First-principles data

[MACE-MPA-0 (machine-learned potential)] ScTaO4 [I-4m2]: elastic constant C44 = 40.72 GPa, Poisson's ratio (Hill average) = 0.349
[MACE-MPA-0 (machine-learned potential)] Pb3S2Se [P-3m1]: elastic constant C44 = 34.29 GPa, Poisson's ratio (Hill average) = 0.287, longitudinal speed of sound in a polycrystal = 3.243 km/s, transverse speed of sound in a polycrystal = 1.771 km/s, elastic Debye temperature = 193.1 K
[PET-MAD-S 1.6 (machine-learned potential)] ordered Ta0.5Nb0.5N [P-6m2]: elastic constant C44 = 186.5 GPa
[PET-OMat-S (machine-learned potential)] ordered In0.8Al0.2P [R3m]: elastic constant C44 = 29.51 GPa, Poisson's ratio (Hill average) = 0.272, Vickers hardness (empirical estimate) = 5.049 GPa, longitudinal speed of sound in a polycrystal = 5.030 km/s, transverse speed of sound in a polycrystal = 2.816 km/s, elastic Debye temperature = 318.1 K
[MACE-MPA-0 (machine-learned potential)] YCd4SbS4 [P4/mmm]: elastic constant C44 = 12.84 GPa, highest zone-centre vibration of the computed cell = 273.9 cm⁻¹
[MACE-MPA-0 (machine-learned potential)] ordered Sn0.5Si4.5C [P3]: elastic constant C44 = 28.57 GPa, highest zone-centre vibration of the computed cell = 528.6 cm⁻¹, energy of mixing from SnSi3 and CSi3 in the P3 structure = 25.87 meV/atom, Poisson's ratio (Hill average) = 0.278, longitudinal speed of sound in a polycrystal = 6.031 km/s, transverse speed of sound in a polycrystal = 3.342 km/s
[PET-MAD-S 1.6 (machine-learned potential)] WMo6C7 [P-6m2]: elastic constant C44 = 138.0 GPa, Poisson's ratio (Hill average) = 0.255
[PET-OMAD-S (machine-learned potential)] CuPt-ordered InAlP2 [R3m]: elastic constant C44 = 29.39 GPa
[PBEsol] SnSi2Ge3 [P3m1]: elastic constant C44 = 40.62 GPa
[MACE-MPA-0 (machine-learned potential)] Co2Pd2Ag5Sn3 [P3m1]: elastic constant C44 = 14.93 GPa, highest zone-centre vibration of the computed cell = 192.6 cm⁻¹
[PET-OMat-S (machine-learned potential)] CrFe4B2Si [I4/mcm]: elastic constant C44 = 130.5 GPa, highest zone-centre vibration of the computed cell = 602.0 cm⁻¹, Poisson's ratio (Hill average) = 0.255, longitudinal speed of sound in a polycrystal = 7.165 km/s, transverse speed of sound in a polycrystal = 4.109 km/s, elastic Debye temperature = 635.6 K
[SevenNet-l3i5 (machine-learned potential)] ordered Cd0.5Zn0.5O [R3m]: elastic constant C44 = 19.55 GPa, Poisson's ratio (Hill average) = 0.396, longitudinal speed of sound in a polycrystal = 4.920 km/s, transverse speed of sound in a polycrystal = 2.041 km/s, elastic Debye temperature = 281.0 K
[r2SCAN+rVV10] CuAu-ordered CuInSe2 (remark: doubtful): elastic constant C44 = 29.33 GPa, Poisson's ratio (Hill average) = 0.352, longitudinal speed of sound in a polycrystal = 4.003 km/s, transverse speed of sound in a polycrystal = 1.914 km/s, elastic Debye temperature = 221.4 K; vs measured: CuInSe2 (I-42d): Poisson's ratio 0.35 (polycrystal, 295 K, from pulse-echo speeds of sound), longitudinal speed of sound 4.143 km/s (polycrystal, 295 K, ultrasonic pulse-echo), Debye temperature 243.7 K (polycrystal, from elastic constants, pulse-echo overlap sound velocities); CuInSe2 (diamond-like, I-42d): transverse speed of sound 2.1 km/s (literature experiment)
[PET-OMat-S+D3(BJ) (machine-learned potential)] In4TeSeS2 [P3m1]: elastic constant C44 = 11.37 GPa, highest zone-centre vibration of the computed cell = 256.0 cm⁻¹, energy of mixing from In2SeS and In2TeS in the P3m1 structure = 4.416 meV/atom
[MACE-MPA-0 (machine-learned potential)] Hf2CoAuSn2 [R3m]: elastic constant C44 = 58.26 GPa
[MACE-MPA-0 (machine-learned potential)] LiGaO2 [P4/mmm]: elastic constant C44 = 138.9 GPa
[SevenNet-0 (machine-learned potential)] AuFeSe2 [R3m]: elastic constant C44 = 10.10 GPa, Poisson's ratio (Hill average) = 0.369, longitudinal speed of sound in a polycrystal = 2.621 km/s, transverse speed of sound in a polycrystal = 1.194 km/s, elastic Debye temperature = 139.8 K
[EAM (force field)] Fe2Co3Al [P4/mmm]: elastic constant C44 = 103.1 GPa
[PET-OMat-S (machine-learned potential)] Al4As3P [P63mc]: elastic constant C44 = 35.87 GPa, highest zone-centre vibration of the computed cell = 399.3 cm⁻¹, energy of mixing from AlAs and AlP in the P63mc structure = 2.497 meV/atom
[SevenNet-l3i5 (machine-learned potential)] AlScO3 [R32]: elastic constant C44 = 90.53 GPa, highest zone-centre vibration of the computed cell = 670.1 cm⁻¹, Poisson's ratio (Hill average) = 0.290, longitudinal speed of sound in a polycrystal = 9.162 km/s, transverse speed of sound in a polycrystal = 4.984 km/s, elastic Debye temperature = 759.8 K; vs measured: AlScO3 (perovskite, Pnma): longitudinal speed of sound 10.08 km/s (isotropic aggregate), transverse speed of sound 5.72 km/s (isotropic aggregate)
[MACE-MPA-0 (machine-learned potential)] HfNbGe2O8 [P422]: elastic constant C44 = 59.61 GPa, highest zone-centre vibration of the computed cell = 718.4 cm⁻¹
[SevenNet-l3i5 (machine-learned potential)] MgHfAs2 [I-42d]: elastic constant C44 = 13.54 GPa, highest zone-centre vibration of the computed cell = 211.9 cm⁻¹, Poisson's ratio (Hill average) = 0.412, longitudinal speed of sound in a polycrystal = 3.641 km/s, transverse speed of sound in a polycrystal = 1.407 km/s, elastic Debye temperature = 156.3 K
[vdW-DF] NbWS3Se [P3m1]: elastic constant C44 = 5.74 GPa
[MACE-MPA-0 (machine-learned potential)] LuInScAlO6 [R3]: elastic constant C44 = 78.39 GPa, highest zone-centre vibration of the computed cell = 621.1 cm⁻¹, Poisson's ratio (Hill average) = 0.297, longitudinal speed of sound in a polycrystal = 6.494 km/s, transverse speed of sound in a polycrystal = 3.491 km/s, elastic Debye temperature = 510.4 K
[MACE-MPA-0 (machine-learned potential)] Al3PAsSb [P3m1]: elastic constant C44 = 28.65 GPa, Poisson's ratio (Hill average) = 0.310, Vickers hardness (empirical estimate) = 4.746 GPa
[SevenNet-0 (machine-learned potential)] Ti3CN2 [P-3m1]: elastic constant C44 = 186.9 GPa
[PET-OMAD-S (machine-learned potential)] Pb4SnSeTe4 [R3m]: elastic constant C44 = 40.51 GPa, Poisson's ratio (Hill average) = 0.293, longitudinal speed of sound in a polycrystal = 2.949 km/s, transverse speed of sound in a polycrystal = 1.595 km/s, elastic Debye temperature = 167.1 K
[PET-OMat-S (machine-learned potential)] Fe5Co2Ni3 [P4/mmm]: elastic constant C44 = 99.78 GPa, Poisson's ratio (Hill average) = 0.323
[EAM (force field)] NiCuAl [P3m1] (remark: doubtful: it relaxed to a cell whose proportions differ from the given one's by over 8%): elastic constant C44 = 20.81 GPa, Poisson's ratio (Hill average) = 0.336, longitudinal speed of sound in a polycrystal = 3.980 km/s, transverse speed of sound in a polycrystal = 1.977 km/s, elastic Debye temperature = 280.2 K
[PET-MAD-S 1.6 (machine-learned potential)] PtCuAl4 [R-3m]: elastic constant C44 = 47.04 GPa
[SevenNet-0 (machine-learned potential)] Cs3P2Br9 [P-3m1]: elastic constant C44 = 1.78 GPa, highest zone-centre vibration of the computed cell = 321.9 cm⁻¹, Poisson's ratio (Hill average) = 0.291, longitudinal speed of sound in a polycrystal = 1.480 km/s, transverse speed of sound in a polycrystal = 0.804 km/s, elastic Debye temperature = 79.43 K
[Stillinger-Weber (force field)] Hg2Zn3S4Se [R3m]: elastic constant C44 = 26.83 GPa, Poisson's ratio (Hill average) = 0.337, longitudinal speed of sound in a polycrystal = 4.501 km/s, transverse speed of sound in a polycrystal = 2.235 km/s, elastic Debye temperature = 264.4 K